First-principles data

scheelite-type lead tungsten oxide [I4$_1$/a, #88]
functional: GW (G₀W₀@PBEsol)
calculated E$_g$: 4.7 eV
lab value: band gap 3.9 eV (scheelite)

ZnCdHg10Te12 [P1]
functional: GLLB-SC
calculated E$_g$: 0.7 eV

Ir$_3$Ni$_2$ (100) surface [C2/m, #12], slab thickness = 7.5 Å
functional: DFT-PBEsol
calculated E$_g$: 0.0 eV

layered hexagonal AlN [P63/mmc]
functional: HSE06@PBE
calculated E$_g$: 4.5 eV
lab value: AlN (2H, P63mc): band gap 6.2 eV (300 K)

BaTiO3 [Pm-3m]
functional: DFT-PBE
calculated E$_g$: 1.6 eV
lab value: band gap 3.41 eV (thermal gap from high-temperature equilibrium conductivity (above 600 C), conductivity minimum vs PO2)

CdZn$_2$S$_2$Se (11$\bar{2}$0) surface [P3m1, #156], slab thickness = 5.9 Å
functional: HSE06@PBE
calculated E$_g$: 3.0 eV

Fe$_2$CoNi$_2$ (110) surface [I4/mmm, #139], slab thickness = 7.0 Å
functional: DFT-PBE
calculated E$_g$: 0.0 eV

HfSn2SSe5 [Cm], sheet, 2 layers
functional: PBE+D3(BJ)
calculated E$_g$: 0.3 eV

BeZn$_2$S$_2$Te (010) surface [Imm2, #44], slab thickness = 7.8 Å
functional: LAK
calculated E$_g$: 2.1 eV

Al2CS [R3m]
functional: DFT (r2SCAN)
calculated E$_g$: 1.2 eV

Ga2AlP3 [P3m1]
functional: GLLB-SC
calculated E$_g$: 2.6 eV

ScInAl2O6 [Cm]
functional: DFT-PBE
calculated E$_g$: 3.5 eV

CuSnO$_2$ [P4mm, #99], 2D slab, number of layers: 2
functional: PBEsol+U
calculated E$_g$: 0.0 eV

Co, (111) film, about 10 Å thick
functional: vdW-DF
calculated E$_g$: 0.0 eV

galena (PbS) [Fm-3m], (110) surface, 4.2 Å film
functional: HSE06@PBE
calculated E$_g$: 2.4 eV
lab value: bulk PbS (Fm-3m): band gap 0.41 eV (bulk)

TaVC$_2$ (11$\bar{2}$0) surface [R$\bar{3}$m, #166], slab thickness = 4.6 Å
functional: DFT-PBE
calculated E$_g$: 0.0 eV

VW$_2$SiGe$_5$ [Cm, #8]
functional: DFT-PBE
calculated E$_g$: 0.0 eV

Bi$_2$Sb$_2$SeTe$_5$ [Pm, #6], 2D slab, number of layers: 3
functional: DFT (LDA)
calculated E$_g$: 0.3 eV

SnSSe (110) surface [Imma, #74], slab thickness = 5.3 Å
functional: DFT (LDA)
calculated E$_g$: 0.8 eV
lab value: SnSSe (alloy, P-3m1): band gap 1.59 eV (nanostructure, diffuse reflectance)

Zn2GeSiN4 [P21]
functional: DFT (LDA)
calculated E$_g$: 3.1 eV

YLuCl$_6$ [C2, #5], 2D slab, 1 layer thick
functional: PBE+D3(BJ)
calculated E$_g$: 5.1 eV

tetragonal LaVO4 [I41/amd], (110) surface, 5.3 Å film
functional: hybrid DFT (HSE06)
calculated E$_g$: 4.8 eV
lab value: bulk LaVO4 (monoclinic monazite, P21/c): band gap 3.4 eV (powder, 300 K, diffuse reflectance)

PdTe (palladium monotelluride), slab cut parallel to the (11$\bar{2}$0) plane, slab thickness of about 10 Å
functional: hybrid DFT (HSE06)
calculated E$_g$: 0.0 eV

MoTa2CN2 [Pm, no. 6]
functional: DFT (r2SCAN)
calculated E$_g$: 0.0 eV

LiNO3 [No. 167]
functional: DFT (r2SCAN)
calculated E$_g$: 3.7 eV

Cd$_2$ZnTe$_3$ (110) surface [Cmc2$_1$, #36], slab thickness = 8.8 Å
functional: HSE06@PBE
calculated E$_g$: 2.5 eV

GaNbO$_4$ (gallium orthoniobate) [Cmmm, #65], (010) face, slab thickness = 13.4 Å
functional: HSE06@PBE
calculated E$_g$: 3.8 eV

Ge2Sb2Se2Te2S [Cm]
functional: DFT-PBEsol
remark: doubtful
calculated E$_g$: 0.0 eV

ScGaAlN$_3$ (11$\bar{2}$0) surface [P3m1, #156], slab thickness = 6.1 Å
functional: DFT-PBE
calculated E$_g$: 0.8 eV

NiPtGeSi (100) surface [Pmn2$_1$, #31], slab thickness = 3.6 Å
functional: DFT-PBEsol
calculated E$_g$: 0.0 eV

GeBiSbTe4 [R3m], sheet, 1 layer
functional: hybrid DFT (HSE06)
calculated E$_g$: 0.5 eV
lab value: bulk GeBiSbTe4 (trigonal, R-3m): band gap 0.2 eV

PtNiSi$_2$ (100) surface [Pmn2$_1$, #31], slab thickness = 14.0 Å
functional: DFT-PBEsol
calculated E$_g$: 0.0 eV